Calculated properties

DFT-LDA gives α-SnO (under biaxial strain of +2% in the (001) plane, other dimensions fixed) (remark: doubtful: the gap is so narrow that the bands may be crossed or inverted) a theoretical band gap of 0.10 eV. Experimentally, unstrained SnO (P4/nmm) has a band gap of 0.7 eV. HSE06@PBE predicts that alpha-Al₂O₃ (pressurized to 7.5 GPa) has a theoretical band gap of 8.35 eV. As measured, Al2O3 (α (sapphire), R-3c) at ambient pressure has a band gap of 8.8 eV. GGA-PBEsol gives Sn2GeSiO8 (Cmmm) (-1% uniaxial strain along [010]) a theoretical band gap of 1.45 eV. DFT-LDA predicts that RbKPb2Cl6 (P4/mmm) has a theoretical band gap of 1.44 eV. vdW-DF-cx predicts that Mg₄SeTe₃ (P3m1) (under biaxial strain of +1.5% in the (0001) plane, other dimensions fixed) has a theoretical band gap of 2.14 eV. GW (G0W0@PBE) predicts that WMoS₄ (Pmma) (pressurized to 4 GPa) has a theoretical band gap of 0.94 eV. Measurements on WMoS4 (alloy, P63/mmc) at ambient pressure find a band gap of 1.4 eV (photoluminescence at ambient conditions). HSE06@PBE predicts that GaAl₅PAs₅ (Cm) (keeping the InAl₅PAs₅ lattice) has a theoretical band gap of 2.09 eV. HSEsol gives Cu₂CdTiS₄ (I4̄2m) (-2.25% isotropic strain within the (110) plane) a theoretical band gap of 1.65 eV.